First-principles data

Q: What does PBE+D3(BJ) give for the zirconium platinum selenide ZrPt3Se8 (P2/m) (biaxially strained by +1.6% in the (001) plane, cell otherwise fixed)?
A: The mean distance to the closest neighbouring atom is 2.562 Å, the minimum first-shell coordination distance d_min of Zr is 2.702 Å and the first-shell Zr bond distance (max.) is 2.710 Å.

Task: estimate the SevenNet-l3i5 (machine-learned potential) result for SnSiC2 (P63mc) (+1.5% uniaxial strain parallel to [11-20]).
Answer: energy relative to the unstrained structure 2.083 meV/atom and uniaxial stress (tension positive) 3.352 GPa

Q: What does DFT (PBEsol) give for beta-NiMn?
A: The ρ_calc is 7.992 g/cc, the mean distance to the closest neighbouring atom is 2.484 Å, the cell length a is 2.869 Å and the average distance from the Ni site to its 8 nearest neighbors is 2.484 Å.
In the lab, it shows a = 2.97 Å (β, cubic, powder, precipitate isolated from aged Fe-Ni-Mn martensite, X-ray diffraction).

Task: estimate the DFT (PBEsol) result for the gold antimonide AuSb3 (P4/mmm).
Answer: atomic volume 26.3 A^3/atom
Experiment gives AuSb3 (Im-3m) a volume of 28.09 Å³/atom (diffraction).

Q: What does r2SCAN0 give for zirconium dioxide (ZrO2) (Pca21)?
A: The computed E_gap is 6.59 eV.
In the lab, ZrO2 (phase not stated) shows a band gap of 5.8 eV (indirect).

Task: estimate the AM05 result for the titanium niobium oxide TiNbO4 (I-4m2).
Answer: computed E_gap 0.00 eV

Task: estimate the DFT (PBE) result for MgAg2SiS4 (Pmn21).
Answer: bulk modulus B 55 GPa

Q: What does HSE06@PBE give for W2Mo2S7Se (P3m1) (at 1.5 GPa)?
A: The computed E_gap is 1.21 eV.

Task: estimate the r2SCAN meta-GGA result for 10H-silicon carbide (P3m1) (+2% uniaxial strain parallel to [1-100]).
Answer: cell length a 3.121 Å, length of lattice vector c 25.14 Å, ρ_calc 3.177 g/cc, mean distance to the closest neighbouring atom 1.890 Å, minimum first-shell coordination distance d_min of Si 1.889 Å and first-shell Si bond distance (max.) 1.909 Å
Experimentally, unstrained SiC (10H, P3m1) has a = 3.08, c = 25.18 Å. Experimentally, unstrained SiC (hexagonal, P63mc) has a density of 3.2 g/cm³ (300 K).

Task: estimate the PET-MAD-S 1.6 (machine-learned potential) result for HfWO5 (Pmma).
Answer: atomic volume 12.6 A^3/atom

Task: estimate the PET-OMat-S (machine-learned potential) result for intermetallic PtNiCu2 (C2/m).
Answer: enthalpy of formation -0.10 eV per atom

Task: estimate the GW (G0W0 from PBEsol) result for cubic zinc(II) selenide (ε_biax = -1% in the (001) plane).
Answer: computed E_gap 2.07 eV
In experiments on unstrained ZnSe (F-43m), the band gap is 2.8 eV (0 K).

Q: What does DFT (PBE) give for YInGaN3 (Imm2) (on the lattice of YInAlN3)?
A: The mean distance to the closest neighbouring atom is 2.207 Å and the average distance from the Ga site to its 6 nearest neighbors is 2.233 Å.

Q: What does GW (G0W0 from PBE) give for Ge2ZrTiO6 (Fm-3m)?
A: The computed lowest direct bandgap is 1.823 eV.

Task: estimate the DFT (PBE) result for InGaAsSb (R3m) (ε_biax = +0.5% in the (0001) plane).
Answer: strain perpendicular to the (0001) plane -0.238 %

Q: What does DFT (PBE) give for the barium calcium chloride Ba3CaCl8 (Pm-3m)?
A: The bulk modulus B is 31 GPa.

Q: What does GFN1-xTB (tight binding) give for Ge3C (P3m1)?
A: The min. optical phonon freq. at Γ (imag. as negative) is 60.97 cm^-1.

Q: What does DFT (PBE) give for Pd2Ni2GeSi3 (Pm) (ε_biax = -1.2% in the (010) plane)?
A: The first-shell Si bond distance (max.) is 2.786 Å and the strain perpendicular to the (010) plane is 2.057 %.

Q: What does PBE+D3(BJ) give for arsenic selenide (As2Se3) (C2/m)?
A: The cell length a is 13.25 Å, the b lattice parameter is 3.746 Å, the length of lattice vector c is 9.281 Å, the ρ_calc is 5.607 g/cc, the mean distance to the closest neighbouring atom is 2.532 Å and the conventional unit cell angle β is 95.96 degrees.
In the lab, it shows a = 13.37, b = 3.73, c = 9.31 Å (powder, diffraction, on the paper's own axes). In the lab, As2Se3 (amorphous) shows a density of 4.56 g/cm³.

Task: estimate the DFT (PBEsol) result for GeSiN2O (Cm).
Answer: minimum first-shell coordination distance d_min of N 1.719 Å and first-shell N bond distance (max.) 1.836 Å

Q: What does DFT (PBEsol) give for Ta4CN3 (P-3m1)?
A: The N(E) within ~0.2 eV of EF is 0.307 states/eV per atom.

Q: What does PET-MAD-S 1.6+D3(BJ) (machine-learned potential) give for MgZn4S3Se2 (R3m) (ε_biax = -1.6% in the (0001) plane)?
A: The atomic volume is 20.7 A^3/atom.

Task: estimate the r2SCAN meta-GGA result for the hafnium titanium molybdenum silicide Hf2TiMoSi4 (Pmmm) (at 12 GPa).
Answer: cell length a 3.617 Å, b lattice parameter 4.371 Å, length of lattice vector c 7.419 Å, ρ_calc 8.679 g/cc and mean distance to the closest neighbouring atom 2.559 Å

Task: estimate the DFT (PBE) result for the scandium bismuth aluminum oxide ScBiAl2O6 (R3).
Answer: ρ_calc 6.251 g/cc, mean distance to the closest neighbouring atom 1.972 Å, cell length a 5.273 Å, length of lattice vector c 13.37 Å and average Al-site bond length (first coordination sphere) 1.927 Å